Computed values

- TaNbWC3 in P3m1, no. 156, -2.25% strain applied along the [0001] axis: DFT (LDA) N(E) within ~0.2 eV of EF 0.365 states/eV per atom
- diamond cubic Sn, +1.6% strain applied along the [001] axis: DFT (PBE) (remark: without LO-TO splitting) maximum zone-center phonon frequency (no LO-TO splitting) 180 cm-1 [experiment: Sn (alpha (diamond cubic), Fd-3m): highest zone-centre phonon = 196.7 cm⁻¹ (film, 300 K, Raman mapping)]
- HfZrO4 in P-4m2, no. 115, +0.5% isotropic strain within the (001) plane: DFT (PBEsol) low-frequency dielectric constant 67.4 [experiment: Hf0.5Zr0.5O2 (alloy): static permittivity = 61 (10 nm film, 1 kHz, zero bias, oxygen-deficient (0.1 s ozone dose), mixed orthorhombic/tetragonal, small-signal capacitance)]
- MnS in R-3m, no. 166: DFT (PBEsol) crystal density 4.531 g/cc, nearest-neighbor distance averaged over all atoms 2.517 Å, unit-cell parameter a 3.573 Å, c 8.653 Å, average Mn-site bond length (6 nearest neighbors) 2.517 Å [experiment: MnS (rock salt, Fm-3m): density = 4.0546 g/cm³ (298 K, X-ray density)]
- Mg2Co3Ni3C2 in P-4m2, no. 115: PET-OMat-S (machine-learned potential) (remark: without LO-TO splitting) maximum zone-center phonon frequency (no LO-TO splitting) 680 cm-1
- CdSb in P63mc, no. 186: DFT (PBE) computed electronic band gap 0.00 eV [experiment: CdSb (Pbca): band gap = 0.45 eV (300 K, quoted from Ermanis and Miller)]
- Ga2AlN3 in P3m1, no. 156, P3m1 configuration, 33% heteroatomic pairs: MACE-MPA-0 (machine-learned potential) formation enthalpy -0.84 eV/atom
- WMoS2Se2 in P-6m2: DFT (r2SCAN) me* 0.63 m_e
- Ta2O5 in Pbam, no. 55: DFT (PBE) computed lowest direct band-gap energy E_dir 3.069 eV [experiment: Ta2O5 (Amm2): band gap = 4.0 eV (powder, diffuse reflectance)]
- Al2B3P5 in R3m, no. 160: DFT (r2SCAN) crystal density 2.675 g/cc, nearest-neighbor distance averaged over all atoms 2.061 Å, unit-cell parameter a 3.453 Å, c 43.53 Å, mean radius of the first coordination shell around the phosphorus site 2.124 Å
- GaS in R3m, no. 160: PET-MAD-S 1.6+D3(BJ) (machine-learned potential) average volume per atom 21.3 Å³/atom [experiment: GaS (P63/mmc): volume = 21.57 Å³/atom (diffraction)]
- TaVO5 in C2/m, no. 12, +1% isotropic strain within the (001) plane: DFT (PBE) unit-cell parameter a 8.231 Å, unit-cell edge length b 6.602 Å, c 8.586 Å, crystal density 4.484 g/cc, nearest-neighbor distance averaged over all atoms 1.790 Å, minimum first-shell distance around Ta 1.837 Å
- MgAgZn2 in Fm-3m, no. 225: DFT (PBEsol) crystal density 6.914 g/cc, nearest-neighbor distance averaged over all atoms 2.737 Å, unit-cell parameter a 6.321 Å, average Ag-site bond length (8 nearest neighbors) 2.737 Å
- L10 PtZn: rSCAN N(E) within ~0.2 eV of EF 0.216 states/eV per atom, average Fermi velocity 11.83 10⁵ m/s
- Ba2ZrPbO6 in P4/mmm, +2.4% biaxial strain in the (001) plane: SevenNet-l3i5 (machine-learned potential) lowest q = 0 optical phonon frequency ν_opt (minus sign if imaginary) -52.07 cm-1
- diamond (C): r2SCAN+D3(BJ)-ATM computed lowest direct band-gap energy E_dir 5.895 eV [experiment: smallest direct gap = 7.12 eV (diamond, single crystal, 133 K, reflectance)]
- Bi2O3 in P-3m1, no. 164, under 4.5 GPa pressure: DFT (PBE) lowest q = 0 optical phonon frequency ν_opt (minus sign if imaginary) 66.32 cm-1
- ZrTi3O8 in P-4m2, no. 115: HSEsol computed lowest direct band-gap energy E_dir 3.562 eV
- rock-salt LiBr, +5.4% [001]/[110] shear strain: PET-OMat-S (machine-learned potential) (remark: without LO-TO splitting) maximum zone-center phonon frequency (no LO-TO splitting) 143 cm-1 [experiment: LiBr (Fm-3m): highest zone-centre phonon = 170 cm⁻¹ (film, far-infrared transmission)]
- PbHfSi2O8 in Imm2, no. 44: DFT (r2SCAN) computed electronic band gap 1.97 eV
- Cr2FeRuN in P4/mmm, no. 123, under 4.5 GPa pressure: DFT (r2SCAN) N(E) within ~0.2 eV of EF 1.107 states/eV per atom
- Ta3Ru2 in P4/mmm, -1% biaxial strain in the (100) plane: DFT (PBEsol) N(E) within ~0.2 eV of EF 0.920 states/eV per atom, elastic strain energy 0.103 meV/atom, average in-plane stress (tensile positive) -0.250 GPa
- Al2SbAs in R3m, no. 160, (0001)-plane biaxial strain: -2.4%, cell clamped out of plane: DFT (PBE) nearest-neighbor distance averaged over all atoms 2.508 Å, minimum first-shell distance around Al 2.465 Å, first-shell Al bond distance (max.) 2.661 Å
- GeBi2Te4, 2D sheet, in-plane strain: +1%, biaxial: MACE-MPA-0 (machine-learned potential) elastic strain energy 1.275 meV/atom, average in-plane stress (tensile positive) 0.855 N/m